1. KLiSe2 [P63/mmc]: SevenNet-0 (machine-learned potential) lowest optical-branch frequency at the BZ center (negative for an imaginary mode) -27.30 cm-1
2. β-HfNCl: r2SCAN+rVV10 (remark: without LO-TO splitting) highest-frequency Γ mode without LO–TO splitting 643 cm-1; vs lab value: highest zone-centre phonon 633 cm⁻¹ (Raman spectroscopy)